BaPd6Si4 (P-6m2), As_Si defect (8-fold site), sublattice concentration 1/12 by DFT-r2SCAN → average DOS within approximately ±0.4 eV of the Fermi level 0.405 states/eV per atom
9R-barium metasilicate by SevenNet-0 (machine-learned potential) → volume 12.3 Å³ per atom
Y2SbTe (R-3m), neutral Sb vacancy, 28-atom cell, from the pure elements by SevenNet-0 (machine-learned potential) → defect formation energy 3.23 eV
Fe3C (P6322), neutral C interstitial, 24-atom cell by N12 → average DOS within approximately ±0.4 eV of the Fermi level 0.891 states/eV per atom, spin polarisation of the electronic states near the Fermi level -39.78 %, net μ_spin per cell 32.16 μ_B, highest spin magnetic moment among all atomic sites 1.942 μ_B
Ag4Cu3 (R-3m), neutral Ag-on-Cu antisite (next to 12 Cu), 28-atom cell by DFT (LDA) → average DOS within approximately ±0.4 eV of the Fermi level 0.271 states/eV per atom
MnIrCoGe (F-43m) by PBEsol+DMFT → long-time d-shell moment in the paramagnet (maximum over sites) 3.594 μ_B, maximum instantaneous local moment of a d shell 3.747 μ_B
NaLiH2Se2 (Pnn2) by MS1 → effective mass of electrons 0.44 m₀
RuAl2 (I4/mmm), Cd substituting for Ru, 1 in 16 by DFT-PBEsol → substitution energy E_sub 2.97 eV
rhombohedral KO3I by HSE06@PBE → theoretical minimum direct band gap 3.494 eV [experiment: KO3I (P1): optical gap 4.02 eV (single crystal, 298 K, optical absorption edge)]
NiNbO4(100) slab (C2/m), 11.4-Å-thick slab by r2SCAN+rVV10 → net magnetic moment μ 0.17 μB/atom
MnFeNi6 (P4/mmm), Co_Ni defect (next to 2 Fe, 2 Mn and 8 Ni), sublattice concentration 1/24 by DFT-PBEsol → average DOS within approximately ±0.4 eV of the Fermi level 0.896 states/eV per atom, spin polarisation of the electronic states near the Fermi level -13.20 %, net μ_spin per cell 39.48 μ_B, highest spin magnetic moment among all atomic sites 3.192 μ_B
Bi3O5 (P-1), Sn_Bi defect (site 1 of 4), sublattice concentration 1/12 by DFT-r2SCAN → net μ_spin per cell 1 μ_B, highest spin magnetic moment among all atomic sites 0.212 μ_B
4H-silicon carbide (P6_3mc), Sn_C defect (site 2 of 2), sublattice concentration 1/36 by MACE-MPA-0 (machine-learned potential) (remark: doubtful: the cell isn't fully relaxed) → substitution energy E_sub 6.78 eV
B19 VPt (Pmma) by r2SCAN+D3(BJ) → volume 13.8 Å³ per atom [experiment: VPt (P4/mmm): volume 14.08 Å³/atom (diffraction)]
HfTiNi2Cu2Ga2 (P-4m2), neutral V_Cu defect, simulation box of 32 atoms by DFT-r2SCAN → greatest distance moved by any host atom 0.217 angstrom
In2TeMoO8(100) slab (Cmmm), 10.1-Å-thick slab by HISS (remark: doubtful: it includes the strain energy of another functional's geometry) → γ_surf 1.79 J m⁻²